First-principles data

InAgTe2 (P-421m) by GGA-PBE -> formation energy per atom -0.1 eV atom⁻¹; vs experiment: InAgTe2 (I-42d): formation enthalpy -115.1 kJ/mol (powder, 298 K, solid-state EMF at 420-489 K)
tetragonal Ir2NiSi6 (I4/mmm) by r²SCAN -> density of states within about 0.2 eV of the Fermi energy 0.249 states/eV per atom